r²SCAN+rVV10 predicts that hexagonal antiperovskite Ba₃BiN (temperature: 300 K) has a phonon thermal conductivity of 1.5 W/m-K, an isotopically pure κph of 1.5 W/m-K, a polycrystalline lattice thermal conductivity (100 nm grain size) of 1.3 W/m-K, a lattice contribution to the thermal diffusivity of 1.3 mm²/s, a volumetric specific heat at constant volume of 1.18 MJ/(m³ K) and an anharmonic phonon linewidth as a percentage of phonon frequency (weighted by heat capacity) of 4.2. r²SCAN+rVV10 predicts that NdYb₃S₆ (P2₁/m, #11) (temperature: 600 K) (remark: metallic, and in good metals electrons carry most of the heat; the lattice part leaves out scattering by electrons, so may be too high) has a lattice thermal conductivity along the a axis of 1.6 W/m-K, a lattice thermal conductivity κl in the b direction of 2.3 W/m-K and a lattice thermal conductivity along the c axis of 1.2 W/m-K. r2SCAN predicts that pseudowollastonite-type SrGeO3 (C2/c) (at 300 K) has a lattice thermal conductivity along the a axis of 2.0 W/m-K, a lattice thermal conductivity κl in the b direction of 1.9 W/m-K and a lattice thermal conductivity along the c axis of 2.6 W/m-K. r²SCAN+rVV10 predicts that K6MnS4 (P63mc) (at 300 K) has a lattice thermal conductivity along the a axis of 1.4 W/m-K, a lattice thermal conductivity κl in the b direction of 1.4 W/m-K and a lattice thermal conductivity along the c axis of 1.4 W/m-K. r2SCAN predicts that HoSF (P4/nmm, #129) (temperature: 300 K) has a phonon thermal conductivity of 5.1 W/m-K, an isotopically pure κph of 5.1 W/m-K, a polycrystalline lattice thermal conductivity (100 nm grain size) of 3.6 W/m-K, a lattice contribution to the thermal diffusivity of 2.2 mm²/s, a volumetric specific heat at constant volume of 2.35 MJ/(m³ K) and an anharmonic phonon linewidth as a percentage of phonon frequency (weighted by heat capacity) of 2.5. r2SCAN predicts that YTiSbO₆ (P312, #149) (temperature: 300 K) has a phonon thermal conductivity of 8.8 W/m-K, an isotopically pure κph of 8.8 W/m-K, a polycrystalline lattice thermal conductivity (100 nm grain size) of 5.5 W/m-K, a lattice contribution to the thermal diffusivity of 3.6 mm²/s, a volumetric specific heat at constant volume of 2.47 MJ/(m³ K) and an anharmonic phonon linewidth as a percentage of phonon frequency (weighted by heat capacity) of 1.7. r²SCAN+rVV10 gives PdBr2 (C2/c) (at 300 K) a lattice thermal conductivity along the a axis of 0.80 W/m-K, a lattice thermal conductivity κl in the b direction of 0.75 W/m-K and a lattice thermal conductivity along the c axis of 4.0 W/m-K. r²SCAN+rVV10 predicts that CdAlSbS (R3m, #160) (temperature: 600 K) has a lattice thermal conductivity along the a axis of 4.4 W/m-K, a lattice thermal conductivity κl in the b direction of 4.4 W/m-K and a lattice thermal conductivity along the c axis of 3.7 W/m-K. r²SCAN+U predicts that NiSbAsO6 (P-31c) (at 600 K) has a lattice thermal conductivity along the a axis of 6.7 W/m-K, a lattice thermal conductivity κl in the b direction of 6.7 W/m-K and a lattice thermal conductivity along the c axis of 4.5 W/m-K. r²SCAN+rVV10 gives CdSe (P6₃mc, #186) (temperature: 300 K) a phonon thermal conductivity of 5.1 W/m-K, an isotopically pure κph of 5.3 W/m-K, a polycrystalline lattice thermal conductivity (100 nm grain size) of 2.7 W/m-K, a lattice contribution to the thermal diffusivity of 3.6 mm²/s, a volumetric specific heat at constant volume of 1.41 MJ/(m³ K) and an anharmonic phonon linewidth as a percentage of phonon frequency (weighted by heat capacity) of 2.6. In experiments on CdSe (wurtzite, P63mc), the thermal conductivity is 0.09 W/(cm K) (300 K). r2SCAN gives CuGa₅Se₈ (P4̄2m, #111) (temperature: 300 K) a lattice thermal conductivity along the a axis of 7.3 W/m-K, a lattice thermal conductivity κl in the b direction of 7.3 W/m-K and a lattice thermal conductivity along the c axis of 4.8 W/m-K. r²SCAN+rVV10 gives InGeTe₃ (P3̄1m, #162) (temperature: 300 K) a phonon thermal conductivity of 1.7 W/m-K, an isotopically pure κph of 1.8 W/m-K, a polycrystalline lattice thermal conductivity (100 nm grain size) of 1.2 W/m-K, a lattice contribution to the thermal diffusivity of 1.4 mm²/s, a volumetric specific heat at constant volume of 1.26 MJ/(m³ K) and an anharmonic phonon linewidth as a percentage of phonon frequency (weighted by heat capacity) of 2.7. Experiment gives InGeTe3 (R-3) a thermal conductivity of 0.78 W/(m K) (polycrystal, 295 K, laser flash with Dulong-Petit heat capacity). r2SCAN gives orthorhombic perovskite SmRhO₃ (temperature: 600 K) a phonon thermal conductivity of 3.6 W/m-K, an isotopically pure κph of 3.6 W/m-K, a polycrystalline lattice thermal conductivity (100 nm grain size) of 3.0 W/m-K, a lattice contribution to the thermal diffusivity of 1.1 mm²/s, a volumetric specific heat at constant volume of 3.27 MJ/(m³ K) and an anharmonic phonon linewidth as a percentage of phonon frequency (weighted by heat capacity) of 4.0. r²SCAN+U predicts that Mn2VO5 (C2/c) (at 600 K) has a lattice thermal conductivity along the a axis of 2.9 W/m-K, a lattice thermal conductivity κl in the b direction of 2.0 W/m-K and a lattice thermal conductivity along the c axis of 2.1 W/m-K. r²SCAN+U+rVV10 gives α-VTeO₄ (P2₁/c, #14) (temperature: 300 K) a lattice thermal conductivity along the a axis of 3.5 W/m-K, a lattice thermal conductivity κl in the b direction of 4.0 W/m-K and a lattice thermal conductivity along the c axis of 9.2 W/m-K. r2SCAN predicts that TlCr₃S₅ (C2/m, #12) (temperature: 600 K) has a phonon thermal conductivity of 1.5 W/m-K, an isotopically pure κph of 1.5 W/m-K, a polycrystalline lattice thermal conductivity (100 nm grain size) of 1.5 W/m-K, a lattice contribution to the thermal diffusivity of 0.73 mm²/s, a volumetric specific heat at constant volume of 2.10 MJ/(m³ K) and an anharmonic phonon linewidth as a percentage of phonon frequency (weighted by heat capacity) of 6.0. r²SCAN+rVV10 gives GaAl2Te3 (C2/m) (at 600 K) a lattice thermal conductivity along the a axis of 0.91 W/m-K, a lattice thermal conductivity κl in the b direction of 5.2 W/m-K and a lattice thermal conductivity along the c axis of 1.2 W/m-K. r2SCAN gives LaYV₂O₈ (I4̄m2, #119) (temperature: 600 K) a lattice thermal conductivity along the a axis of 2.6 W/m-K, a lattice thermal conductivity κl in the b direction of 2.6 W/m-K and a lattice thermal conductivity along the c axis of 3.4 W/m-K. r²SCAN+U predicts that CuMnTeO₆ (P4₂nm, #102) (temperature: 600 K) has a phonon thermal conductivity of 4.8 W/m-K, an isotopically pure κph of 4.8 W/m-K, a polycrystalline lattice thermal conductivity (100 nm grain size) of 4.0 W/m-K, a lattice contribution to the thermal diffusivity of 1.3 mm²/s, a volumetric specific heat at constant volume of 3.68 MJ/(m³ K) and an anharmonic phonon linewidth as a percentage of phonon frequency (weighted by heat capacity) of 3.1. r²SCAN+U gives MgCoGaO4 (P4122) (at 300 K) a lattice thermal conductivity along the a axis of 51 W/m-K, a lattice thermal conductivity κl in the b direction of 51 W/m-K and a lattice thermal conductivity along the c axis of 56 W/m-K. r²SCAN+U+rVV10 predicts that CdI2-type VI2 (P-3m1) (at 600 K) has a phonon thermal conductivity of 3.5 W/m-K, an isotopically pure κph of 3.5 W/m-K, a polycrystalline lattice thermal conductivity (100 nm grain size) of 2.8 W/m-K, a lattice contribution to the thermal diffusivity of 2.8 mm²/s, a volumetric specific heat at constant volume of 1.26 MJ/(m³ K) and an anharmonic phonon linewidth as a percentage of phonon frequency (weighted by heat capacity) of 2.5. r²SCAN+rVV10 gives SnTeSe4 (P2/m) (at 600 K) a phonon thermal conductivity of 1.9 W/m-K, an isotopically pure κph of 1.9 W/m-K, a polycrystalline lattice thermal conductivity (100 nm grain size) of 1.5 W/m-K, a lattice contribution to the thermal diffusivity of 1.3 mm²/s, a volumetric specific heat at constant volume of 1.51 MJ/(m³ K) and an anharmonic phonon linewidth as a percentage of phonon frequency (weighted by heat capacity) of 6.2. r2SCAN gives La₂Pd₂O₅ (P4₂/m, #84) (temperature: 300 K) a lattice thermal conductivity along the a axis of 7.5 W/m-K, a lattice thermal conductivity κl in the b direction of 7.5 W/m-K and a lattice thermal conductivity along the c axis of 10 W/m-K. r²SCAN+U predicts that VO2(M1) (P21/c) (at 300 K) has a phonon thermal conductivity of 5.4 W/m-K, an isotopically pure κph of 5.4 W/m-K, a polycrystalline lattice thermal conductivity (100 nm grain size) of 4.7 W/m-K, a lattice contribution to the thermal diffusivity of 1.7 mm²/s, a volumetric specific heat at constant volume of 3.14 MJ/(m³ K) and an anharmonic phonon linewidth as a percentage of phonon frequency (weighted by heat capacity) of 4.3. When it is measured, the thermal conductivity is 3.5 W/(m K) (polycrystal, 99% dense, 295 K, laser flash).